Calculated properties

Task: estimate the PET-OMat-S (machine-learned potential) result for In2Ga5Sb7 (Cm).
Answer: Voigt–Reuss–Hill shear modulus 23.69 GPa, Hill-averaged Young's modulus 59.36 GPa, VRH Poisson's ratio 0.253 and Vickers hardness HV from an empirical formula 3.576 GPa

Task: estimate the DFT (LDA) result for Sn4PSe3 (I4/mmm).
Answer: N(E) within ~0.2 eV of EF 0.423 states/eV per atom

Q: What does r²SCAN+D3(BJ)-ATM+SOC give for the Zr(Hf) defect in tetragonal Hf2Pt9Zn (P4/mmm) (1 in 8)?
A: The N(E) within ~0.4 eV of EF is 0.496 states/eV per atom.

Task: estimate the PBEsol0 result for orthorhombic Li2GeS3 (Imm2).
Answer: calculated band gap 2.97 eV

Task: estimate the DFT-r2SCAN result for the Ti(Al)⁰ defect in rhombohedral HfTi5AlC3 (R3m) (40-atom cell, from the pure elements).
Answer: formation energy 1.33 eV

Task: estimate the DFT-HSE06 result for the (100) surface of Al5P3Sb2 (Imm2) (6.1 Å film).
Answer: surface energy 0.81 J/m2

Task: estimate the SOGGA result for the (11-20) surface of MgAgCl3 (R-3) (6.5 Å film).
Answer: electron affinity χ 3.83 eV

Task: estimate the DFT-HSE06 result for monoclinic Cs2PtIClBr2 (Pm).
Answer: bulk modulus 8 GPa

Task: estimate the DFT-PBEsol result for orthorhombic Zr2Ru3PdSi3(110) (Amm2) (7.1 Å film).
Answer: N(E) within ~0.2 eV of EF 0.672 states/eV per atom

Q: What does DFT-PBEsol give for CdCr2S4 thiospinel?
A: The highest spin moment of any atom is 2.879 μB.
In experiments on it, the ordered moment is 3 μB (normal cubic spinel, single crystal, for Cr, 2 K, SQUID magnetometry).

Task: estimate the optB88-vdW result for tetragonal NbPd2 (I4/mmm).
Answer: N(E) within ~0.2 eV of EF 0.751 states/eV per atom and average band velocity magnitude at EF 3.190 10⁵ m/s

Task: estimate the EAM (force field) result for monoclinic Co6Pt2Ni (C2/m).
Answer: Voigt–Reuss–Hill shear modulus 55.84 GPa, Hill-averaged Young's modulus 152.5 GPa, VRH Poisson's ratio 0.365, polycrystalline P-wave velocity 4.562 km/s, transverse wave speed cT in a polycrystalline solid 2.103 km/s and Debye characteristic temperature from elastic data 310.5 K

Q: What does HSE06+D3(BJ) give for a two-dimensional structure of monoclinic TiGeTe6 (C2/m) (1 layer)?
A: The E_vac − E_VBM is 5.00 eV.

Task: estimate the DFT-r2SCAN result for Sn substituting for Sb in LiTl2SbCl6 (C2/m) (1 in 4).
Answer: ΔE_sub -0.14 eV

Task: estimate the DFT-r2SCAN result for the S(Se)⁰ defect in trigonal Cd6S2Se3Te (P31m) (36-atom cell).
Answer: mean outward relaxation of the nearest neighbours around the defect -0.085 angstrom and maximum host-atom displacement 0.098 angstrom

Task: estimate the r²SCAN+rVV10 result for the Pb(Sc) defect (site 2 of 5) in rhombohedral YSc5InN7 (R3m) (1 in 15).
Answer: net spin magnetisation per cell 1 μB and highest spin moment of any atom 0.198 μB